Calculations on a (10-10) film of gallium mononitride (about 8 Å thick, with Al for the outermost Ga) with PBE0@PBE yield an E_vac − E_CBM of 3.0 eV.

With AM05, we obtain for Ti_Ca[0] in ordered Sr0.5Ca0.5TiO3 (space group I-42m, #121) (40-atom cell, from the pure elements) (remark: doubtful: it includes the strain energy of another functional's geometry) a defect formation enthalpy ΔHf of 2.9 eV.

Calculations on In2B (space group Pnnm, #58) with DFT-PBE yield an a-axis lattice constant of 5.289 Å, a unit-cell parameter b of 5.874 Å, a lattice constant c of 3.794 Å, a density of 6.775 g/cm³, a nearest-neighbor distance averaged over all atoms of 2.440 Å and a minimum distance between any two atoms of 2.440 Å.

Calculations on the (11-20) surface plane of ordered In0.25Ga0.25Al0.5P (space group P3m1, #156) (9.8 Å film) with SCAN yield a calculated direct band gap of 1.966 eV.

Calculations on Mo_Ta (site 2 of 2) in Ta2YLaO8 (space group C2, #5) (1 in 8) with DFT-PBEsol yield a calculated largest energy gap near the Fermi level of 2.646 eV and a calculated ε(lowest unoccupied) − ε(highest occupied) of 0.342 eV.

With DFT-PBE, we obtain for Nb_Hf in ordered Hf0.2Zr0.8O2 (space group I4/m, #87) (1 in 4) a M_tot per cell of 1 Bohr magnetons.

With DFT-r2SCAN, we obtain for the (001) surface plane of B20 nickel monosilicide (space group P2_13, #198) (4.5 Å film) a vacuum work function of 4.8 eV. In experiments on NiSi (Pnma), the work function is 4.82 eV.

With HSE06@PBE, we obtain for the (110) surface plane of cubic zinc(II) sulfide (3.8 Å film) a calculated bandgap of 3.9 eV. Measurements on bulk ZnS (β, zincblende, F-43m) find a band gap of 3.84 eV.

With DFT (LDA), we obtain for a sheet of Mo2WS6 (space group Cm, #8) (1 layer) an E_vac − E_CBM of 4.3 eV.

With PET-OMat-S (machine-learned potential), we obtain for a neutral W vacancy in VWS4 (space group P-6m2) (24-atom cell, from the pure elements) (remark: doubtful: it includes the strain energy of another functional's geometry) a defect formation enthalpy ΔHf of 6.2 eV.

Calculations on the (11-20) surface plane of CSi7 (space group P3m1, #156) (5.4 Å film) with WC yield a surface energy γ of 1.0 J m⁻².

With PET-OMat-S (machine-learned potential), we obtain for Pt3Ni5GeSi7 (space group Pm, #6) a formation energy of -0.5 eV per atom.

With HSE06@PBE, we obtain for a sheet of 2H-SnS2 (space group P-3m1) (2 layers) a calculated bandgap of 2.3 eV. When SnS2 (P-3m1) is measured, the band gap is 2.27 eV (monolayer).

Calculations on a neutral Ag vacancy in TiAgAl2 (space group P4/mmm) (32-atom cell, from the pure elements) with DFT-PBEsol yield a defect formation enthalpy ΔHf of 0.7 eV.

Calculations on the (001) surface plane of orthorhombic perovskite lanthanum gallium oxide (5.5 Å film) with PBE+D3 (remark: doubtful: it includes the strain energy of another functional's geometry) yield a surface energy γ of 1.3 J m⁻².

With DFT (LDA), we obtain for the (110) surface of CsCl-type RbBr (space group Pm-3m) (14.4 Å film) a surface energy γ of 0.2 J m⁻².

With DFT-PBEsol, we obtain for spinel CrTiCuS4 (space group Imma, #74) an average bond length from Cr to its 6 closest atoms of 2.375 Å.

Calculations on strontiofluorite (strontium difluoride) with DFT-r2SCAN yield a mean atomic volume of 16 A^3/atom. In the lab, SrF2 (Fm-3m) shows a volume of 16.26 Å³/atom (diffraction).

Calculations on Hg_In in delafossite copper indium oxide (1 in 7) with DFT (LDA) yield a M_tot per cell of 0.998 Bohr magnetons and a largest atomic spin magnetic moment of 0.103 Bohr magnetons.

Calculations on Zr_Sn in cubic barium metastannate (space group Pm-3m, #221) (1 in 8) with HSE06@PBE yield a calculated largest energy gap near the Fermi level of 2.945 eV and a calculated ε(lowest unoccupied) − ε(highest occupied) of 2.945 eV. Measurements on undoped BaSnO3 (perovskite, Pm-3m) find a band gap of 3.2 eV.

Calculations on Rb2SbCl6 (space group Fm-3m, #225) with DFT-r2SCAN yield an a-axis lattice constant of 10.21 Å. As measured, it has a = 10.14 Å (293 K, diffraction).

Calculations on the (010) surface plane of MnRuO4 (space group Cmmm, #65) (6.4 Å film) with DFT-PBE (remark: doubtful) yield a surface energy γ of 0.7 J m⁻².

Calculations on In_Ga[0] in ordered In0.5Ga0.5AlO3 (space group R3, #146) (40-atom cell, from the pure elements) with PBE+D3(BJ) (remark: doubtful: it includes the strain energy of another functional's geometry) yield a defect formation enthalpy ΔHf of 0.8 eV.

Calculations on the (010) surface plane of ordered NbAs0.5P0.5 (space group Imm2, #44) (3.4 Å film) with DFT-PBEsol yield a nearest-neighbor distance averaged over all atoms of 2.430 Å, a slab thickness d between the centres of the outermost atoms of 4.785 Å and a minimum distance between any two atoms of 2.393 Å.